According to r2SCAN+rVV10, rhombohedral Y2SiS in R-3m has a bulk modulus of 77 GPa.

According to DFT-r2SCAN, cubic intermetallic HfMn in Pm-3m has a bulk modulus of 67 GPa.

At the DFT-r2SCAN level, tetragonal intermetallic TiRh8 in I4/mmm shows a bulk modulus of 265 GPa.

According to DFT-r2SCAN, triclinic intermetallic Mn4Fe3 in P1 has a bulk modulus of 89 GPa.

According to DFT-r2SCAN, orthorhombic CaSbF5 in Pbcm has a bulk modulus of 57 GPa.

At the DFT-r2SCAN level, orthorhombic MoCoSi (molybdenum cobalt silicide) in Pnma shows a bulk modulus of 250 GPa.

According to r2SCAN+U, triclinic V2MgO2F6 in P1 has a bulk modulus of 37 GPa.

At the r2SCAN+rVV10 level, 2H-MoSe2 in P63/mmc shows a bulk modulus of 48 GPa. Experiment gives it a bulk modulus of 45.7 GPa (2H, high-pressure X-ray diffraction).

At the DFT-r2SCAN level, orthorhombic dirubidium monofluorophosphate (Rb2PO3F) in Pnma shows a bulk modulus of 29 GPa.

At the DFT-r2SCAN level, monoclinic MgNa2GeO4 in Pc shows a bulk modulus of 75 GPa.

At the DFT-r2SCAN level, tetragonal Ti5Si4 (titanium silicide) in P4_12_12 shows a bulk modulus of 151 GPa.

According to r2SCAN+D4, orthorhombic CH4O2N2 in P2_12_12_1 has a bulk modulus of 30 GPa.

At the DFT-r2SCAN level, VAl in Cmmm shows a bulk modulus of 113 GPa.

According to DFT-r2SCAN, PrPd2Si in Pnma has a bulk modulus of 122 GPa.

At the DFT-r2SCAN level, YTaC2 in R-3m shows a bulk modulus of 221 GPa.

According to DFT-r2SCAN, orthorhombic V3GaN (vanadium gallium nitride) in Cmcm (spin-restricted) has a bulk modulus of 203 GPa.

According to DFT-r2SCAN, orthorhombic Co3Al2Ge2 (cobalt aluminum germanide) in Immm has a bulk modulus of 159 GPa.

At the DFT-r2SCAN level, hexagonal intermetallic Tc3Co in P6_3/mmc shows a bulk modulus of 296 GPa.

At the DFT-r2SCAN level, cubic Ni6AlGe (nickel aluminum germanide) in Fm-3m shows a bulk modulus of 208 GPa.

At the DFT-r2SCAN level, tetragonal Ba4Hf3O10 (barium hafnium oxide) in I4/mmm shows a bulk modulus of 143 GPa.

At the r2SCAN+rVV10 level, Y4SbTe3 in I4/mmm shows a bulk modulus of 67 GPa.

According to DFT-r2SCAN, La4TaN5 in I4 has a bulk modulus of 123 GPa.

At the DFT-r2SCAN level, trigonal GaAlP2O8 in P3_121 shows a bulk modulus of 38 GPa. When Al0.5Ga0.5PO4 (alloy, C2221) is measured, the bulk modulus is 19 GPa (synchrotron X-ray diffraction in a diamond anvil cell).

At the DFT-r2SCAN level, tetragonal intermetallic Mn2FeAl3 in P4/mmm shows a bulk modulus of 120 GPa.

At the r2SCAN+rVV10 level, trigonal Tl2SnF6 (thallium tin fluoride) in P-3m1 shows a bulk modulus of 39 GPa.

According to r2SCAN+rVV10, orthorhombic YCrB4 (yttrium chromium boride) in Pbam has a bulk modulus of 206 GPa.

According to DFT-r2SCAN, hexagonal intermetallic Nb2MnFe3 in P6_3/mmc has a bulk modulus of 164 GPa.

According to DFT-r2SCAN, hexagonal Co3LaGeC in P6/mmm has a bulk modulus of 155 GPa.

At the DFT-r2SCAN level, CoAl2 in Fd-3m shows a bulk modulus of 144 GPa.

According to DFT-r2SCAN, FeB-type NiY in Pnma has a bulk modulus of 82 GPa.

At the r2SCAN+rVV10 level, tetragonal ordered Sr0.8Ca0.2Cl2 in I4/m shows a bulk modulus of 41 GPa.

According to r2SCAN+rVV10, orthorhombic Cs2LiBr3 (cesium lithium bromide) in Cmcm has a bulk modulus of 18 GPa.